Simulation summary

* PbGeO4 (P-421m): PET-OMAD-S (machine-learned potential) (remark: without LO-TO splitting) highest Γ-point phonon frequency 715 cm^-1
* ScPt5Al2 (I4/mmm): r2SCAN meta-GGA elastic stiffness constant C33 288.5 GPa, elastic stiffness constant C44 106.8 GPa, Poisson's ratio ν_H in the Hill approximation 0.312, longitudinal acoustic velocity (polycrystalline average) 4.720 km/s, v_t (polycrystal) 2.468 km/s, Debye temperature from elastic wave velocities 332.9 K
* Mg2Cd2Sn2Se5S (Cm): PET-OMat-S (machine-learned potential) G_H 24.28 GPa, E_VRH 63.45 GPa, maximum phonon frequency at Γ (simulation cell) 240.0 cm^-1, ΔH_mix relative to MgCdSnS3 (P3m1) and MgCdSnSe3 (P3m1) 1.387 meV/atom, Poisson's ratio ν_H in the Hill approximation 0.307, longitudinal acoustic velocity (polycrystalline average) 3.997 km/s
* Nb2Al (P63/mmc): GGA-PBEsol ρ × λ parallel to the c axis 12.11 10⁻¹⁶ Ω m²
* CaLaIn4 (Imm2), -3% uniaxial strain along [100]: rVV10 density of states N(E) averaged over approximately E_F ± 0.2 eV 0.562 states/eV per atom
* ordered CdS0.4Se0.6 (R3m): r²SCANh calculated band-gap energy 1.60 eV
* KAgCdSe2 (P2/c): r2SCAN meta-GGA average bond length from Se to its 3 closest atoms 2.635 Å
* Rb2Pb2S3 (C2/m): BEEF-vdW hole effective mass m_h* harmonically averaged over directions 0.657 mₑ
* Cd4ZnS4Se (R3m): LMBJ hole effective mass m_h* harmonically averaged over directions 0.552 mₑ
* Ba4La2AlInO2 (I4/mmm): r2SCAN meta-GGA lowest zone-center optical phonon frequency (negative if imaginary) -56.42 cm^-1
* Mo2GaC (R3m): rev-vdW-DF2 volume 13.1 Å³ per atom
* Mo2N (dimolybdenum nitride) (P63/mmc): HSE12s+SOC volume 11.7 Å³ per atom; vs experiment: Mo2N (I41/amd): volume 11.76 Å³/atom (diffraction)
* RbTaAs2 (I-42d), on the lattice of KTaAs2: rSCAN calculated smallest direct gap 0.772 eV
* SrMgC2O6 (R-3): r²SCAN+D3(BJ) effective mass of electrons 1.45 mₑ
* La2GaAl2Ge (P-6m2), +0.5% biaxial strain in the (0001) plane: SevenNet-0 (machine-learned potential) (remark: without LO-TO splitting) highest Γ-point phonon frequency 291 cm^-1
* ZrPtS3Te (P3m1): rVV10 (remark: doubtful: the gap is so narrow that the bands may be crossed or inverted) calculated band-gap energy 0.06 eV
* InGa2AlSb4 (I-4), +1% uniaxial strain along [110]: r2SCAN meta-GGA lattice parameter a 6.283 Å, lattice constant c 12.41 Å, mass per unit volume 5.207 g cm⁻³, ⟨d_NN⟩ 2.683 Å, shortest In–neighbor distance in the first coordination shell 2.817 Å, maximum distance from In to its first-shell neighbors 2.824 Å
* Hf2Pb2CGe3 (Pmm2): HSE06 hybrid DFT lowest zone-center optical phonon frequency (negative if imaginary) -88.54 cm^-1
* FeNi5 (P-62m): MEAM (force field) (remark: without LO-TO splitting) highest Γ-point phonon frequency 297 cm^-1
* Cd2Hg5Te7 (R3m): PBEsol+D3(BJ) (remark: doubtful: it includes the strain energy of another functional's geometry) ΔH_f -0.08 eV atom⁻¹
* Rb2CdO2 (I4/mmm): TM ΔH_f -1.09 eV atom⁻¹
* LaAuGe (P-6m2): GGA-PBEsol density of states N(E) averaged over approximately E_F ± 0.2 eV 0.710 states/eV per atom, average Fermi velocity 3.139 10⁵ m/s
* HgCd3ZnTe5 (R3m): GGA-PBEsol elastic stiffness constant C33 73.24 GPa, elastic stiffness constant C44 13.37 GPa, Poisson's ratio ν_H in the Hill approximation 0.340, longitudinal acoustic velocity (polycrystalline average) 3.174 km/s, v_t (polycrystal) 1.562 km/s, Debye temperature from elastic wave velocities 162.9 K
* SnSiGe2 (Pmm2), -0.8% uniaxial strain along [100]: GFN1-xTB (tight binding) volume 25.5 Å³ per atom